rVV10 run on WMo3O12 (tungsten molybdenum oxide) [#6], +1% equibiaxial strain in (001) finished: volume = 13 Å³ per atom
DFT (PBEsol) run on delta′-NbN [P63/mmc] (remark: doubtful) finished: mean Fermi velocity = 4.780 10⁵ m/s
PBE+D3(BJ) run on HgSnN2 (mercury tin nitride) [#187] (remark: doubtful) finished: density of states at the Fermi level = 0.335 states/eV per atom
DFT (PBE) run on h-WO3 [#191], +1% axial strain along [11-20] at fixed cross-section finished: electron effective mass = 0.26 electron masses; vs measured: unstrained WO3 (P21/c): electron mass 0.9 m_e (298 K, approximate value)
DFT (r2SCAN) run on ThB12 (thorium boride) [#225] finished: density of states within about 0.4 eV of the Fermi level = 0.123 states/eV per atom
DFT (r2SCAN) run on Na4SeSO8 [#22] (remark: doubtful) finished: hole mass (harmonic mean over directions) = 5.096 m_e
WC run on wurtzite MgSe [#186] (remark: without LO-TO splitting) finished: highest zone-center phonon = 290 cm⁻¹
DFT (PBEsol) run on hexagonal diamond Sn [P63/mmc] finished: volume = 35 Å³ per atom; vs measured: Sn (I41/amd): volume 27.05 Å³/atom (diffraction)
DFT (PBEsol) run on K2TaVO6 [Amm2], -2.25% biaxial strain in the (001) plane finished: electron effective mass = 0.73 electron masses
DFT (PBEsol) run on NbTa5C6 (niobium tantalum carbide) [#164] finished: formation energy = -0.7 eV per atom
DFT (PBE) run on Hg4SeTe3 [#156] (remark: doubtful) finished: lattice constant c = 15.20 Å
DFT (PBE) run on intermetallic NiFe2 [#225] (remark: without LO-TO splitting) finished: highest zone-center phonon = 265 cm⁻¹